{"compound": "PbSiGe2", "space_group": "P-4m2", "method": "LDA", "E_form [eV/atom]": 0.2}
{"compound": "barium tin antimonide BaSn2Sb2", "space_group": "P-3m1", "method": "PBEsol", "E_form [eV/atom]": -0.4}
{"compound": "NbRh3", "space_group": "Pm-3m", "method": "PET-MAD-S 1.6 (machine-learned potential)", "E_form [eV/atom]": -0.6}
{"compound": "cesium gold sulfide CsAu3S2", "space_group": "P-3m1", "method": "r2SCAN", "E_form [eV/atom]": -0.6}
{"compound": "zinc copper germanide ZnCu2Ge", "space_group": "Fm-3m", "method": "AM05", "E_form [eV/atom]": 0.1}
{"compound": "rutile-type OsO2", "method": "r2SCAN", "remark": "doubtful: it includes the strain energy of another functional's geometry", "E_form [eV/atom]": -1.1, "experiment": "formation enthalpy -70.4 kcal/mol (298 K)"}
{"compound": "full-Heusler AlRu2Ti", "method": "PBEsol", "E_form [eV/atom]": -0.7}
{"compound": "NiCu2Pt", "space_group": "F-43m", "method": "PBEsol", "E_form [eV/atom]": 0.0}
{"compound": "AuSn2", "space_group": "Fm-3m", "method": "MACE-MPA-0 (machine-learned potential)", "E_form [eV/atom]": -0.1, "experiment": "AuSn2 (ε, Pbca): formation enthalpy -42.43 kJ/mol (273 K)"}
{"compound": "TiNb2Ru3", "space_group": "P4/mmm", "method": "r2SCAN", "E_form [eV/atom]": -0.4}
{"compound": "MgCdZnS3", "space_group": "P3m1", "method": "PET-OMAD-S (machine-learned potential)", "E_form [eV/atom]": -0.9}
{"compound": "Na4I3F", "space_group": "Pm-3m", "method": "r2SCAN", "remark": "doubtful: it includes the strain energy of another functional's geometry", "E_form [eV/atom]": -1.7}
{"compound": "α-MoB2", "method": "PBE", "E_form [eV/atom]": -0.3, "experiment": "formation enthalpy -96.2 kJ/mol (hexagonal, 298 K)"}
{"compound": "ordered Sc0.25Ga0.5Al0.25N", "space_group": "P-42m", "method": "PET-OMat-S (machine-learned potential)", "E_form [eV/atom]": -1.0}
{"compound": "tantalum silicide Ta2Si", "space_group": "I4/mcm", "method": "SevenNet-l3i5 (machine-learned potential)", "E_form [eV/atom]": -0.6, "experiment": "formation enthalpy -126.4 kJ/mol, or -0.4367 eV/atom (tetragonal)"}
{"compound": "Ti-Ru-Ta compound TiRu2Ta", "space_group": "P4/mmm", "method": "PBE", "E_form [eV/atom]": -0.5}
{"compound": "Hf4CN2", "space_group": "I4/mmm", "method": "PBEsol", "E_form [eV/atom]": -1.4}
{"compound": "CaTiO3", "space_group": "R-3", "method": "optB88-vdW", "E_form [eV/atom]": -3.5, "experiment": "CaTiO3 (β): formation enthalpy -1660.6 kJ/mol (298 K)"}
{"compound": "CuAg3Br4", "space_group": "Pm-3m", "method": "PBEsol", "E_form [eV/atom]": -0.3}
{"compound": "ordered Mg0.5Zn0.5F2", "space_group": "I41md", "method": "PBE+D3(BJ)", "remark": "doubtful: it includes the strain energy of another functional's geometry", "E_form [eV/atom]": -2.9}
{"compound": "Sr4S3O", "space_group": "Pm-3m", "method": "PBEsol", "E_form [eV/atom]": -2.2}
{"compound": "tantalum ruthenium nitride Ta2RuN3", "space_group": "P-62m", "method": "PBEsol", "E_form [eV/atom]": -0.9}
{"compound": "D022 Al3V", "method": "r2SCAN", "E_form [eV/atom]": -0.3, "experiment": "formation enthalpy -111 kJ/mol, or -0.288 eV per atom (at 298 K, by calorimetry)"}
{"compound": "tantalum niobium nitride TaNb2N3", "space_group": "P-6m2", "method": "r2SCAN", "E_form [eV/atom]": -1.3}